Simulation summary

r2SCAN predicts that VSc3O7 (No. 20) has a mean atomic volume of 10.9 Å³ per atom.

r2SCAN+rVV10 gives Ge2SbS3 (P21/m) a mean atomic volume of 23.5 Å³ per atom.

r2SCAN gives Th2B2C3 (No. 58) a mean atomic volume of 13.7 Å³ per atom.

r2SCAN+U predicts that hexavanadium tridecaoxide (V6O13) (No. 12) has a mean atomic volume of 11.4 Å³ per atom. As measured, V6O13 (C2/m) has a volume of 11.49 Å³/atom (diffraction).

r2SCAN predicts that HgMg2S3 (No. 43) has a mean atomic volume of 23.7 Å³ per atom.

r2SCAN+rVV10 gives InTeS (No. 14) a mean atomic volume of 27.6 Å³ per atom.

r2SCAN gives PtAgAsO6 (No. 163) a mean atomic volume of 11.3 Å³ per atom.

r2SCAN gives Li4Sr3Si2N6 (C2/m) a mean atomic volume of 12.2 Å³ per atom.

r2SCAN+rVV10 predicts that ThBa2Li2Se5 (No. 12) has a mean atomic volume of 27.7 Å³ per atom.

r2SCAN gives Sr6MgRu2O12 (C2/m) a mean atomic volume of 13.8 Å³ per atom.

r2SCAN gives Ca9In3O2 (C2/m) a mean atomic volume of 25.8 Å³ per atom.

r2SCAN gives calcium fluorovanadate (Ca5V3O12F) (No. 2) a mean atomic volume of 13.4 Å³ per atom. When Ca5V3O12F (P-1) is measured, the volume is 13.58 Å³/atom (diffraction).

r2SCAN+U gives PtMnTeO6 (No. 163) a mean atomic volume of 11.8 Å³ per atom.

r2SCAN gives CeOs4P12 (Im-3) a mean atomic volume of 15.6 Å³ per atom.

r2SCAN predicts that Rh2CuO4 (No. 141) has a mean atomic volume of 10.9 Å³ per atom. When it is measured, the volume is 10.76 Å³/atom (295 K, diffraction).

r2SCAN+U gives K2NiF4-type CoLaSrO4 (No. 107) a mean atomic volume of 12.7 Å³ per atom.